MS2 run on Bi4LaLi6Y (#10) finished: theoretical occupied-unoccupied gap = 0.000 eV
HSE06@PBE run on S6Sn2Zr (#12) finished: theoretical minimum vertical band gap = 1.893 eV
rSCAN run on AlBaSi (#187), gallium substituting for silicon (Ga_Si), 12.5% Ga-doped finished: density of electronic states g(E) within roughly 0.4 eV on either side of the Fermi level = 0.473 states/eV per atom
PW91 run on 4H-SiC (P63mc), neutral F interstitial, 32-atom cell, C-rich (remark: doubtful: it includes the strain energy of another functional's geometry) finished: energy of formation = 2.0 eV
GGA-PBEsol run on Hf3ZrN4 (Pm-3m) finished: density of electronic states g(E) within roughly 0.4 eV on either side of the Fermi level = 0.290 states/eV per atom
LDA run on ε-gallium monotelluride, two-dimensional structure, 2 ML finished: theoretical minimum vertical band gap = 1.338 eV; vs experiment: GaTe (P63/mmc): smallest direct gap 1.45 eV (film, optical transmission)
PET-OMat-S (machine-learned potential) run on lithium orthothioborate (#62), germanium substituting for boron (Ge_B), on 1 of 4 sublattice sites finished: energy of substitution = 1.3 eV
GGA-PBE run on (10-10)-oriented delafossite CoO2Pd surface, d_slab = 6.6 Å finished: surface energy σ = 1.8 J/m²